Within DFT (PBEsol), NaAgCl2 (Pmmn) is found to have a relative permittivity εr (electronic contribution, averaged over directions) of 3.709 and an orientationally averaged refractive index in the long-wavelength limit of 1.926.
Within r2SCAN meta-GGA, ordered Na0.75Li0.25H (Pm-3m, cubic) is found to have a relative permittivity εr (electronic contribution, averaged over directions) of 3.013.
Al4TeSSe2 (P3m1) was studied in PBE+D3(BJ), where its relative permittivity εr (electronic contribution, averaged over directions) equals 7.064.
ScGaIn2O6 (R3, rhombohedral) was studied in DFT (PBE), where its relative permittivity εr (electronic contribution, averaged over directions) equals 4.806, its orientationally averaged refractive index in the long-wavelength limit equals 2.192 and its extraordinary minus ordinary refractive index equals -0.072.
Within r2SCAN meta-GGA, AlBP2 (P-4m2) (remark: doubtful) is found to have a relative permittivity εr (electronic contribution, averaged over directions) of 8.991 and an orientationally averaged refractive index in the long-wavelength limit of 2.998.
Within DFT (PBEsol), Mg3ZnSe4 (P-43m) is found to have a relative permittivity εr (electronic contribution, averaged over directions) of 5.295, an orientationally averaged refractive index in the long-wavelength limit of 2.301 and an extraordinary minus ordinary refractive index of 0.000.
Within DFT (PBEsol), Al2PAs (Pmn21) (remark: doubtful) is found to have a relative permittivity εr (electronic contribution, averaged over directions) of 8.942.
Within DFT (PBEsol), In3Al2GaN6 (Cm, monoclinic) (remark: doubtful) is found to have a relative permittivity εr (electronic contribution, averaged over directions) of 6.999.
CsTlSnF6 (P3m1) was studied in DFT (PBE), where its relative permittivity εr (electronic contribution, averaged over directions) equals 2.302, its orientationally averaged refractive index in the long-wavelength limit equals 1.517 and its extraordinary minus ordinary refractive index equals -0.066.
ScAlB2N4 (Pm, monoclinic) was studied in DFT (PBE), where its relative permittivity εr (electronic contribution, averaged over directions) equals 6.287.
Within DFT (PBEsol), Y3BiO4SeS (Amm2, orthorhombic) is found to have a relative permittivity εr (electronic contribution, averaged over directions) of 7.077 and an orientationally averaged refractive index in the long-wavelength limit of 2.660.
ordered Cd0.25Mg0.75O (Amm2, orthorhombic) was studied in DFT (PBEsol), where its relative permittivity εr (electronic contribution, averaged over directions) equals 3.496 and its orientationally averaged refractive index in the long-wavelength limit equals 1.870.
LaBr2Cl (Pm, monoclinic) was studied in DFT (PBEsol), where its relative permittivity εr (electronic contribution, averaged over directions) equals 4.422 and its orientationally averaged refractive index in the long-wavelength limit equals 2.103.
Within DFT (PBEsol), NaSbO2 (C2/c) (remark: doubtful) is found to have a relative permittivity εr (electronic contribution, averaged over directions) of 4.700 and an orientationally averaged refractive index in the long-wavelength limit of 2.168.
ordered Mg0.25Zn0.75F2 (Immm, orthorhombic) was studied in r2SCAN meta-GGA, where its relative permittivity εr (electronic contribution, averaged over directions) equals 2.289 and its orientationally averaged refractive index in the long-wavelength limit equals 1.513.
Within r2SCAN meta-GGA, K2O6BrCl (R3m, rhombohedral) is found to have a relative permittivity εr (electronic contribution, averaged over directions) of 2.532, an orientationally averaged refractive index in the long-wavelength limit of 1.591 and an extraordinary minus ordinary refractive index of -0.128.
InAl3P4 (Cm) was studied in DFT (PBE), where its relative permittivity εr (electronic contribution, averaged over directions) equals 8.731 and its orientationally averaged refractive index in the long-wavelength limit equals 2.955.
Zr3TiO8 (I-42m) was studied in DFT (PBEsol), where its relative permittivity εr (electronic contribution, averaged over directions) equals 5.796, its orientationally averaged refractive index in the long-wavelength limit equals 2.408 and its extraordinary minus ordinary refractive index equals -0.147.
alpha-lithium oxide was studied in DFT (PBEsol), where its relative permittivity εr (electronic contribution, averaged over directions) equals 2.945. Experimentally, it has an electronic permittivity of 2.68 (infrared reflectivity).
Within DFT (PBEsol), SnSiGe4N8 (C2/m) is found to have a relative permittivity εr (electronic contribution, averaged over directions) of 6.923.
Cu3TaSe2S2 (Cmm2, orthorhombic) was studied in DFT (PBEsol), where its relative permittivity εr (electronic contribution, averaged over directions) equals 7.024 and its orientationally averaged refractive index in the long-wavelength limit equals 2.650.
CdRh2O4 (Fd-3m) was studied in DFT (PBEsol) (remark: doubtful), where its relative permittivity εr (electronic contribution, averaged over directions) equals 9.808 and its orientationally averaged refractive index in the long-wavelength limit equals 3.132.
ordered In0.5Al0.5P (P3m1, trigonal) was studied in DFT (PBEsol), where its relative permittivity εr (electronic contribution, averaged over directions) equals 9.380 and its orientationally averaged refractive index in the long-wavelength limit equals 3.063. Experiment gives In0.5Al0.5P (alloy, F-43m) a refractive index of 2.9251 (film, at 1735.21 nm, spectroscopic ellipsometry at 1.735 µm).
M'-LuTaO4 (P2/c) was studied in r2SCAN+D3(BJ), where its relative permittivity εr (electronic contribution, averaged over directions) equals 4.403 and its orientationally averaged refractive index in the long-wavelength limit equals 2.098. Experimentally, it has an electronic permittivity of 4.18 (M'-type fergusonite, P2/a, ceramic, 300 K, infrared reflectivity fit).